When Na4MgZnSi2O8 (P1) is calculated with DFT (PBE), the atomic volume is 13 Å³ per atom. When LaAlO3 (R-3c) is measured, the volume is 11.05 Å³/atom (diffraction). When rhombohedral LAO (No. 167) is calculated with DFT (PBE), the atomic volume is 11 Å³ per atom. When orthorhombic In2GaAlSb4 (No. 25) is calculated with DFT (PBE), the atomic volume is 33 Å³ per atom. As measured, CdSb (Pbca) has a volume of 28.46 Å³/atom (diffraction). When orthorhombic cadmium antimonide (No. 61) is calculated with vdW-DF-cx, the atomic volume is 29 Å³ per atom. We ran DFT (PBEsol) on InGa5N6 (R3) and found that its atomic volume is 12 Å³ per atom. In the lab, Sr2MgB2O6 (C2/m) shows a volume of 11.35 Å³/atom (113 K, diffraction). When monoclinic Sr2MgB2O6 (No. 12) is calculated with r2SCAN meta-GGA, the atomic volume is 11 Å³ per atom. When YInSiGeO7 (P1) is calculated with MACE-MPA-0 (machine-learned potential), the atomic volume is 13 Å³ per atom. When B3 aluminum phosphide is calculated with MACE-MPA-0 (machine-learned potential), the atomic volume is 21 Å³ per atom. When cubic BaSrZrPbO6 (No. 216) is calculated with DFT (PBE), the atomic volume is 16 Å³ per atom. We ran PET-OMat-S (machine-learned potential) on orthorhombic Y2Sc2Ga3N7 (No. 44) and found that its atomic volume is 12 Å³ per atom. Experimentally, WSi2 (I4/mmm) has a volume of 13.48 Å³/atom (diffraction). When C11b tungsten disilicide is calculated with PET-OMAD-S (machine-learned potential), the atomic volume is 13 Å³ per atom. We ran MACE-MPA-0 (machine-learned potential) on cubic Mg2ZnPd (No. 225) and found that its atomic volume is 17 Å³ per atom. We ran DFT-LDA on Mg2SiGeN4 (Pc) and found that its atomic volume is 11 Å³ per atom. Experimentally, PdSi (Pnma) has a volume of 14.65 Å³/atom (diffraction). When MnP-type palladium monosilicide (No. 62) is calculated with DFT (PBEsol), the atomic volume is 15 Å³ per atom. When orthorhombic In3PAs2 (No. 25) is calculated with SevenNet-l3i5 (machine-learned potential), the atomic volume is 29 Å³ per atom. Experiment gives MgTe (P63mc) a volume of 33.00 Å³/atom (diffraction). When zinc-blende magnesium telluride is calculated with DFT (PBE), the atomic volume is 34 Å³ per atom.